{"formula": "Mo4P3Te2", "sg": "R-3m", "xc": "the bands' velocities (r²SCAN, with PBEsol's spin-orbit correction)", "plasma energy in r2SCAN, with any correction for spin-orbit coupling [eV]": 3.00}
{"formula": "Ti4NbN4", "sg": "P3m1", "xc": "isotropic Eliashberg theory in r²SCAN", "superconducting temperature by isotropic Eliashberg theory in r2SCAN, with any correction for spin-orbit coupling [K]": 8.6}
{"formula": "ScNiH3", "sg": "Cmcm", "case": "start: r²SCAN", "xc": "G₀W₀@r²SCAN", "lifetime of electrons at 2 eV by G0W0 [fs]": 5.1, "inelastic mean free path of electrons at 2 eV by G0W0 [nm]": 1.3, "lifetime of holes at 2 eV by G0W0 [fs]": 4.3, "inelastic mean free path of holes at 2 eV by G0W0 [nm]": 0.5, "inelastic mean free path of electrons at 5 eV by G0W0 [nm]": 0.3}
{"formula": "Na3Li3Fe3(PO4)4", "sg": "I2_13", "xc": "r²SCAN+U", "remark": "the magnetic order is undecided", "net moment [μB/atom]": 0.00}
{"formula": "BaCaSi(1 1 0)", "sg": "F-43m", "xc": "r²SCAN+rVV10", "surface energy [J/m2]": 0.62}
{"formula": "Mg2AlF7", "sg": "P-1", "xc": "r2SCAN meta-GGA", "energy of formation [eV/atom]": -3.82}
{"formula": "K3SrSi8", "sg": "P6/mmm", "xc": "r2SCAN meta-GGA", "net moment [μB/atom]": 0.00}
{"formula": "Cs2CuO2", "sg": "Immm", "xc": "r²SCAN+U", "volume [Å³/atom]": 26.2, "experiment": "Cs2CuO2 (I4/mmm): volume 23.03 Å³/atom (diffraction)"}
{"formula": "Au3AsS3", "sg": "R3c", "case": "temperature: 600, bands: hse06, carriers: electrons, doping: 19", "xc": "strained cells' stresses (r²SCAN+rVV10)", "longitudinal modulus, as AMSET was given it [GPa]": 58}
{"formula": "AcBeSi", "sg": "P6_3/mmc", "xc": "r2SCAN meta-GGA", "bulk modulus [GPa]": 75}
{"formula": "CaNd3Te4(10-11)", "sg": "R-3m", "xc": "r2SCAN meta-GGA", "surface energy [J/m2]": 0.66}
{"formula": "Nb2Ni3RhZn2", "sg": "Pn-3m", "xc": "r2SCAN meta-GGA", "net moment [μB/atom]": 0.00}
{"formula": "wurtzite beryllium telluride", "case": "temperature: 300", "xc": "r2SCAN meta-GGA", "lattice thermal conductivity in its best direction at 300 K by the Boltzmann equation in r2SCAN [W/(m K)]": 61.34, "mean lattice thermal conductivity with one isotope of each element at 300 K by the Boltzmann equation in r2SCAN [W/(m K)]": 118.58, "share of the heat-carrying phonons' scattering that is by four-phonon collisions at 300 K by the Boltzmann equation in r2SCAN [%]": 10.4, "free path beyond which half of the heat is carried at 300 K by the Boltzmann equation in r2SCAN [nm]": 138.3, "lattice thermal conductivity along a at 300 K by the Boltzmann equation in r2SCAN [W/(m K)]": 61.34, "lattice thermal conductivity along b at 300 K by the Boltzmann equation in r2SCAN [W/(m K)]": 61.34}
{"formula": "Ca2PdH4", "sg": "Pnma", "xc": "r2SCAN meta-GGA", "bulk modulus [GPa]": 58}
{"formula": "AuAlTe2", "sg": "I-42d", "xc": "r2SCAN meta-GGA", "energy of formation [eV/atom]": -0.35}
{"formula": "NaNi2O4", "sg": "P2_1/m", "case": "temperature: 300", "xc": "Boltzmann equation in the hybrid HSE06", "mean width of the phonons, as a share of their frequency, at 300 K by the Boltzmann equation in HSE06 [%]": 1.16, "share of the lattice thermal conductivity that is tunnelling between modes at 300 K by the Boltzmann equation in HSE06 [%]": 3.33}